Calculated properties

When monoclinic zinc tungstate is calculated with DFT (PBEsol), the heat of formation is -2.0 eV/atom. In the lab, it shows a formation enthalpy of -293 kcal/mol (298 K). We ran PBE0 on orthorhombic EuCdGeS4 (space group Ama2) and found that its spin magnetic moment of Eu is 6.92 μ_B. When OsO2 (space group P42/mnm) is calculated with DFT (PBE), the spin magnetic moment of Os is 0.00 μ_B. When orthorhombic Ga2SnGeS6 (space group Fdd2) is calculated with DFT (LDA), the heat of formation is -0.5 eV/atom. We ran revPBE on cubic Laves phase TmPt2 and found that its cell parameter a is 7.682 Å. Experiment gives TmPt2 (Fd-3m) a = 7.556 Å (diffraction). We ran DFT (PBEsol) on calcite-type vanadium borate (space group R-3c) and found that its average volume per atom is 9 Å3/atom. When it is measured, the volume is 8.64 Å³/atom (diffraction). When tetragonal Ba2Cu3O4Cl2 (space group I4/mmm) is calculated with revPBE+D3, the spin magnetic moment of Cu is 0.43 μ_B. Experiment gives it an ordered moment of 0.61 μB (for Cu, 5 K, neutron powder diffraction). When α-tin selenide (space group Pnma) (using the r2SCAN-rVV10 relaxed structure) is calculated with LC-ωPBE, the calculated band gap is 4.7 eV. Measurements on it find a band gap of 0.9 eV (Pnma, indirect).